Simulation summary

r2SCAN predicts that rhombohedral Ag2Al7Ca3 [R-3m] has a volume of 20 Å³ per atom. In experiments on it, the volume is 20.31 Å³/atom (diffraction). r2SCAN, against HSE06's band edges gives a Ni-on-Al substitution in monoclinic Al2Cu2SSe3 [C2] a defect's donor level, below the conduction-band bottom of 2.42 eV, a defect's acceptor level, above the valence-band top of 1.01 eV and a defect's deepest level, from the nearer band edge of 1.01 eV. r2SCAN predicts that the (0001) surface plane of rhombohedral Co8CuHf3 [R3m] has a surface energy of 2.3 J/m². derived from HSE06, and from the study of self-trapping (r2SCAN, with the carrier's self-interaction removed), with any spin-orbit correction gives Pb3TiO5 [P21] a calculated band gap, with any spin-orbit shift, less the depth of the self-trapped electron's level of 2.36 eV. r2SCAN+rVV10 gives orthorhombic BO3Y [Cmcm] a volume of 11 Å³ per atom. In the lab, BO3Y (Cmcm) shows a volume of 10.89 Å³/atom (diffraction). r2SCAN+rVV10 gives the (2-1-12) surface plane of trigonal Cl6Mg2Sr [P-31m] a surface energy of 0.4 J/m². an optimally tuned hybrid (PBE-based, with a spin-orbit correction) gives rhombohedral O12WY6 [R-3] a calculated excess of the least direct gap over the band gap, by the optimally tuned hybrid of 0.06 eV. r2SCAN gives Cu8Ga7WO16 [P1] (remark: the magnetic order is undecided) a net moment of 0.1 μB per atom. r2SCAN gives the (31-1) surface of K2Cu2HfSe4 [C2/m] a surface energy of 0.4 J/m². r2SCAN predicts that the (131) surface plane of orthorhombic CaCuSn3 [Cmmm] has an adsorption energy of whole NH3 in r2SCAN of -0.91 eV. HSE06 gives Na8Tl7Ni8ScF48 [P312] a density of 4.94 g/cm³ and an energy above competing phases of 15 meV/atom. r2SCAN+rVV10 gives the (100) surface plane of monoclinic As2Se2Te [C2/m] a semilocal electron affinity of 4.39 eV and a semilocal ionisation energy of 4.91 eV. r2SCAN predicts that zinc-blende GaP has a density of 4.12 g/cm³, an energy above competing phases of -455 meV/atom and a cohesive energy of 3.64 eV/atom. Experiment gives it a density of 4.13 g/cm³ (zincblende, 300 K) and a cohesive energy of 174 kcal/mol, or 3.77 eV per atom (zincblende). r2SCAN gives the (110) surface of BaCd11 [I41/amd] a surface energy of 0.7 J/m². r2SCAN predicts that orthorhombic BNiTa [Cmcm] has a density of 12.59 g/cm³, an energy above competing phases of 27 meV/atom and a states at Fermi level of 0.34 per eV per atom. r2SCAN gives trigonal Mg2N2Sr [P-3m1] an energy of formation of -0.9 eV per atom. r2SCAN+rVV10 gives the (100) surface plane of tetragonal CaLa2Se4 [I-42d] a surface energy of 0.8 J/m². r2SCAN gives tetragonal Al5Mn2Sc [I4/mmm] an energy of formation of -0.4 eV per atom. r2SCAN predicts that C15 Pd2Sr has a density of 8.23 g/cm³, an energy above competing phases of -63 meV/atom, a cohesive energy of 3.99 eV/atom and a states at Fermi level of 0.32 per eV per atom. Experiment gives it a density of 8.474 g/cm³ (Cu2Mg type (C15)). HSE06 predicts that monoclinic Al2S6Zn3 [C2] has a calculated band gap of 3.9 eV. r2SCAN+rVV10 predicts that trigonal F6LiPbRb [P-31c] has a density of 4.45 g/cm³, an energy above competing phases of 44 meV/atom and a cohesive energy of 3.84 eV/atom. G0W0@r2SCAN, with spin-orbit coupling where it matters, averaged at 300 K, over all directions predicts that tetragonal BaTe2 [I4/mcm] (start: r²SCAN, carriers: electrons) has a mean electron mass by G0W0 of 0.49 mₑ. r2SCAN predicts that monoclinic O8Ra2Ru3 [C2/m] has a calculated least direct gap of 0.54 eV. RPBE predicts that the (01-12) surface plane of rhombohedral C3Ga2V5 [R-3m] (remark: on (01−12), next to Ga and V) has a barrier to splitting gaseous N2 in RPBE of 1.22 eV, a barrier to splitting adsorbed N2 in RPBE of 1.61 eV, a transition-state energy for splitting N2 in RPBE of 1.22 eV and an energy of N2's fragments side by side in RPBE of -0.80 eV.